formula & space group & case & functional & remark & result & lab value \\
\hline
CdZnSeTe & P3m1 & biaxial ε$_{∥}$ = +2.25%, (11-20) plane & DFT-PBE & - & volume per atom 30 Å³/atom & - \\
C15 LaNi2 & Fd-3m & +1% biaxial strain in the (111) plane & MACE-MPA-0 (machine-learned potential) & - & lowest q = 0 optical phonon frequency ν$_{opt}$ (minus sign if imaginary) 88.25 cm^-1 & - \\
NaBiCl4 & - & sheet & DFT-PBE & - & ionization potential (IP) 7.5 eV & - \\
ordered AlP$_{0.5}$As$_{0.5}$ & R3m & - & PET-OMAD-S (machine-learned potential) & - & volume per atom 22 Å³/atom & - \\
NbSe$_{2}$Br$_{2}$ & C2/m & biaxial ε$_{∥}$ = +3.6%, (001) plane & DFT-PBE & doubtful & directional harmonic mean hole mass ⟨1/m$_{h}$*⟩⁻¹ 1.476 m0 & - \\
BC8 Ge & - & - & DFT-PBEsol & - & volume per atom 21 Å³/atom & Ge (Fd-3m): volume = 22.63 Å³/atom (298 K, diffraction) \\
Ga$_{3}$N$_{2}$Bi & I-4m2 & - & DFT-PBE & - & volume per atom 18 Å³/atom & - \\
Li2PbNBi & P4mm & - & MS2 & - & density of states N(E) averaged over approximately E$_{F}$ ± 0.2 eV 0.106 states/eV per atom & - \\